DFT results

When YAu (Cmcm) is calculated with r²SCAN, the atomic volume is 23.8 Å^3/atom. In experiments on YAu (Pm-3m), the volume is 22.54 Å³/atom (diffraction).
When Rh₂ZnIn (P4/mmm) (-2% biaxial strain parallel to (110)) is calculated with HISS, the atomic volume is 14.3 Å^3/atom.
We ran PET-OMat-S (machine-learned potential) on SnGe₅Si₂ (Pmm2) and found that its atomic volume is 24.3 Å^3/atom.
We ran HSE06 on Zn₃Pt₆CoNi₂ (C2/m) (remark: doubtful) and found that its ΔH_f is -0.56 eV per atom.
We ran r²SCAN on LaPbSbO6 (P312) (+1% biaxial strain in the (11-20) plane) and found that its atomic volume is 15.1 Å^3/atom.
When Ir₂CuZn (P4mm) is calculated with r2SCAN+rVV10, the lowest optical-branch frequency at the BZ center (negative for an imaginary mode) is 114.1 cm-1.
We ran r²SCAN on K₂NbRuO₆ (Fm-3m) and found that its ΔH_f is -2.09 eV per atom.
We ran r²SCAN on CdZn₇Te₈ (P3m1) and found that its calculated density is 5.620 g cm⁻³, its mean nearest-neighbour (NN) spacing is 2.660 Å, its unit cell dimension a is 4.346 Å, its lattice constant c is 28.73 Å and its mean Te-site bond distance (CN = 4) is 2.674 Å.